Calculated properties

crystal	space group	case	expt.	functional	remark	result
rhombohedral NbKO3	-	biaxial ε∥ = -1.5%, (11-20) plane	unstrained NbKO3 (P4mm): volume = 12.98 Å³/atom (diffraction)	PET-OMAD-S (machine-learned potential)	-	average volume per atom 12.6 Å^3/atom
Au	I4/mmm	-	-	DFT-PBEsol	doubtful: the k-mesh, or the interpolation on it, may be too coarse	a 3.469 Å; c 2.895 Å
Zn2Ag3CuSi2S8	P1	+1% uniaxial strain parallel to [010]	-	DFT-HSE06	-	calculated minimum direct energy gap 2.553 eV
Sn2Se3Te	P3m1	-	-	r²SCAN+rVV10	-	average volume per atom 27.1 Å^3/atom
Cu2LuYTe4	P2/m	-	-	MACE-MPA-0+D3(BJ) (machine-learned potential)	-	lowest zone-center optical phonon frequency (negative if imaginary) 50.66 cm⁻¹
dhcp Pd	P6_3/mmc	-	Pd (Fm-3m): shear modulus = 43 GPa (polycrystal, coarse-grained, fully dense), Young's modulus = 112 GPa (in tension)	PET-MAD-S 1.6 (machine-learned potential)	-	arithmetic mean of the Voigt and Reuss shear moduli 39.94 GPa; Young's modulus (Voigt–Reuss–Hill average) 111.2 GPa; single-crystal elastic constant C11 231.6 GPa; single-crystal elastic constant C12 160.6 GPa; single-crystal elastic constant C13 124.8 GPa; single-crystal elastic constant C33 258.3 GPa
ZrAl4GeS10	Amm2	biaxial ε∥ = -1%, (100) plane	-	TASK	doubtful	me* 1.27 m_e
MoSiO2	P3m1	-	-	DFT-HSE06	-	electronic density of states near the Fermi level (within about 0.2 eV) 0.196 states/eV per atom; Fermi velocity averaged over the Fermi surface 7.424 10⁵ m/s